According to HSE06, ordered InP0.5Sb0.5 (Pmc21) has an average volume per atom of 30 Å3/atom.
At the PBEsol level, Ni2CoTi (P4/mmm) ((001) in-plane biaxial strain of -2%) shows an average volume per atom of 11 Å3/atom.
According to MACE-MPA-0 (machine-learned potential), Bi2CuKRb2Cs2 (R-3m) has a C11 of 20.33 GPa, a C12 of 9.21 GPa, a C13 of 3.18 GPa, a C33 of 31.81 GPa and a C44 of 2.84 GPa.
At the SevenNet-l3i5 (machine-learned potential) level, Al4CuNiRh2 (Amm2) (at 5 GPa) shows an average volume per atom of 13 Å3/atom.
According to PET-OMat-S (machine-learned potential), PbHgSe (P4/nmm) has a lowest optical phonon frequency at Γ (imaginary shown as negative) of 13.43 1/cm.
At the PET-OMat-S (machine-learned potential) level, NiV7 (Im-3m) shows a bulk elastic modulus of 182 GPa.
At the HSE06 level, Ba2Ga3Al4Ge (P-4m2) (+4.5% biaxial strain in the (001) plane, other dimensions held) shows a calculated E_gap of 0.0 eV.
Experiment gives In6WO12 (R-3) a volume of 12.19 Å³/atom (diffraction). At the r2SCAN level, In6WO12 (R-3) shows an average volume per atom of 12 Å3/atom.